Computed values

crystal	symmetry	system	functional	remark	result	experiment
Ta<sub>8</sub>Co<sub>2</sub>SiGe	P422, No. 89	-	HSE06 hybrid DFT	-	density of electronic states g(E) within roughly 0.4 eV on either side of the Fermi level 0.630 states/eV per atom; arithmetic mean of the Voigt and Reuss shear moduli 105.2 GPa; VRH Young's modulus 274.4 GPa; maximum zone-centre phonon frequency ω<sub>max</sub> of the modelled cell 443.3 cm^-1; isotropic Poisson ratio (VRH) 0.305; polycrystalline longitudinal elastic wave velocity v<sub>l</sub> 5.067 km s⁻¹	-
CaSnSe<sub>2</sub>	P4/mmm, No. 123	-	PET-MAD-S 1.6 (machine-learned potential)	-	frequency of the lowest Γ-point optical mode (negative values denote imaginary frequencies) -51.33 cm^-1	-
Sn4S5	I4/m	+1.2% biaxial strain in the (110) plane	PET-OMAD-S (machine-learned potential)	-	frequency of the lowest Γ-point optical mode (negative values denote imaginary frequencies) 58.18 cm^-1	-
VGeAs	I4mm, No. 107	-	r2SCAN meta-GGA	-	mean atomic volume 14.7 Å³ per atom	-
CuScW2O8	C2/c	-	r2SCAN meta-GGA	-	mean atomic volume 11.4 Å³ per atom	-
CdHg<sub>3</sub>Se<sub>2</sub>Te<sub>2</sub>	Cmm2, No. 35	-	revM06	-	theoretical band-gap energy 1.51 eV	-
Ba2BiNbO6	R-3	-	GGA-PBEsol	-	frequency of the lowest Γ-point optical mode (negative values denote imaginary frequencies) 15.31 cm^-1; direction-averaged optical dielectric constant 6.057; polarization-averaged long-wavelength refractive index 2.461; birefringence n<sub>∥</sub> − n<sub>⊥</sub> relative to the optic axis -0.024	-
BaSrTiS<sub>4</sub>	P2<sub>1</sub>/m, No. 11	-	DFT-LDA	doubtful: it includes the strain energy of another functional's geometry	ΔE<sub>f</sub> -1.92 eV atom⁻¹	-
Ca5B3O9F	Cm	at 4 GPa	DD-RSH-CAM	-	theoretical band-gap energy 8.66 eV	-
BiInSb2S6	Cm	at 4 GPa	PBEsol+D3(BJ)	-	theoretical band-gap energy 0.60 eV	-
TaTiPd2Cu2Al2	P-4m2	-	vdW-DF-C09	-	density of electronic states g(E) within roughly 0.2 eV on either side of the Fermi level 0.289 states/eV per atom	-
NiAs-type titanium(II) selenide	-	+1% (11-20) biaxial strain	HISS	doubtful: the reference from which the result counts may be unsound	E<sub>strain</sub> 0.429 meV atom⁻¹	-
Ti<sub>2</sub>Hf<sub>3</sub>CN<sub>4</sub>	P-6m2, No. 187	-	GGA-PBEsol	-	mean atomic volume 11.1 Å³ per atom	-
ZrTaTi<sub>2</sub>	Fm-3m, No. 225	-	HSE06 hybrid DFT	doubtful: it includes the strain energy of another functional's geometry	ΔE<sub>f</sub> 0.22 eV atom⁻¹	-
In<sub>2</sub>GaAlAs<sub>4</sub>	I-4, No. 82	-	HSE06 hybrid DFT	-	theoretical minimum direct energy gap 1.197 eV	-
body-centered cubic niobium metal	-	uniaxial strain ∥ [001]: -0.75%	vdW-DF2	-	density of electronic states g(E) within roughly 0.2 eV on either side of the Fermi level 1.713 states/eV per atom; Fermi velocity averaged over the Fermi surface 5.034 10⁵ m/s; intraband plasma frequency ω<sub>p</sub> (isotropic average) 8.616 eV; in-plane Drude plasma frequency 8.586 eV; Drude plasma energy ħω_p along the c axis 8.676 eV; ⟨ρλ⟩ (orientational average) 4.107 10⁻¹⁶ Ω m²	unstrained Nb (Im-3m): plasma energy 7.91 eV (from infrared Drude fit, optical), plasma energy 7.21 eV (from infrared Drude fit, optical), product of resistivity and mean free path 3.72 10⁻¹⁶ Ω m² (the material constant of Mayadas et al.)
ScPdCu	I4mm, No. 107	-	GGA-PBEsol	-	density of electronic states g(E) within roughly 0.2 eV on either side of the Fermi level 0.614 states/eV per atom; Fermi velocity averaged over the Fermi surface 4.013 10⁵ m/s; arithmetic mean of the Voigt and Reuss shear moduli 36.57 GPa; VRH Young's modulus 100.2 GPa; C<sub>11</sub> 143.2 GPa; C<sub>12</sub> 129.2 GPa	-
La3FeRu2Co6	C2/m	-	r2SCAN-L	-	density of electronic states g(E) within roughly 0.4 eV on either side of the Fermi level 0.948 states/eV per atom; spin polarization near E<sub>F</sub> -37.43 %; largest local magnetic moment (spin contribution) 2.468 μB	-
Sr<sub>2</sub>SbSnAs	P2<sub>1</sub>/m, No. 11	-	rev-vdW-DF2	doubtful: it includes the strain energy of another functional's geometry	ΔE<sub>f</sub> -0.79 eV atom⁻¹	-
Ca<sub>2</sub>SrTi<sub>2</sub>O<sub>7</sub>	I4/mmm, No. 139	-	r2SCAN+D3(BJ)	-	static ε<sub>r</sub> 173.1	-
monoclinic Cu<sub>2</sub>SiS<sub>3</sub>	-	uniaxial strain ∥ [001]: +3.6%	r2SCAN meta-GGA	-	mean atomic volume 17.7 Å³ per atom	-
Sr<sub>2</sub>Li<sub>2</sub>CoO<sub>2</sub>S<sub>2</sub>	I4/mmm, No. 139	uniaxial strain ∥ [001]: -0.75%	MACE-MPA-0 (machine-learned potential)	doubtful: it relaxed to a cell whose proportions differ from the given one's by over 8%; without LO-TO splitting	highest phonon wavenumber at q = 0 (without LO–TO splitting) 491 cm^-1	-
LiNbPtZn	F-43m, No. 216	-	r2SCAN meta-GGA	-	lattice thermal conductivity at 300 K, averaged over x, y and z 15.60 W m-1 K-1; mean κ<sub>lat</sub> of the monoisotopic crystal at T = 300 K 16.39 W m-1 K-1	-
Ba<sub>4</sub>SbTe<sub>2</sub>Br	I4/mmm, No. 139	-	SevenNet-l3i5 (machine-learned potential)	-	arithmetic mean of the Voigt and Reuss shear moduli 8.23 GPa; VRH Young's modulus 22.03 GPa; C<sub>11</sub> 55.73 GPa; C<sub>12</sub> 9.28 GPa; C<sub>13</sub> 8.68 GPa; C<sub>33</sub> 41.60 GPa	-
Al<sub>3</sub>NPAs	Imm2, No. 44	uniaxial strain ∥ [010]: +1%	PET-OMat-S (machine-learned potential)	-	E<sub>strain</sub> 0.807 meV atom⁻¹; axial stress under uniaxial loading (tensile positive) 1.461 GPa	-
TiCoSi	P-62m, No. 189	-	r2SCAN meta-GGA	doubtful	phonon-limited in-plane resistivity ρ<sub>ab</sub> at 300 K 162.7 μΩ·cm; phonon contribution to the c-axis resistivity at 300 K 52.57 μΩ·cm; electron-phonon mass enhancement parameter λ 0.395; electronic mean free path ℓ at 300 K 2.185 nm	-
MgZrO<sub>3</sub> (magnesium zirconium trioxide)	Imma, No. 74	-	AM05	-	theoretical band-gap energy 3.01 eV	-
rock-salt hafnium mononitride	Fm-3m, No. 225	-	LDA (VWN)	-	density of electronic states g(E) within roughly 0.2 eV on either side of the Fermi level 0.305 states/eV per atom; Fermi velocity averaged over the Fermi surface 10.91 10⁵ m/s	-
BeC<sub>2</sub> (beryllium dicarbide)	P4<sub>2</sub>/mnm, No. 136	-	AFQMC	-	E<sub>coh</sub> per atom 5.471 eV atom⁻¹	-
Ta<sub>2</sub>O<sub>5</sub> (tantalum(V) oxide)	Cmmm, No. 65	-	GGA-PBEsol	without LO-TO splitting	highest phonon wavenumber at q = 0 (without LO–TO splitting) 855 cm^-1	-
Al<sub>2</sub>B<sub>2</sub>P<sub>3</sub>As	P3m1, No. 156	-	r2SCAN meta-GGA	-	mean atomic volume 16.5 Å³ per atom	-
CdI2-type nickel(IV) oxide	-	uniaxial strain ∥ [1-100]: +1.6%, transverse dimensions constant	HSE06+D3	-	theoretical minimum direct energy gap 2.740 eV; E<sub>strain</sub> 3.096 meV atom⁻¹; axial stress under uniaxial loading (tensile positive) 6.067 GPa	-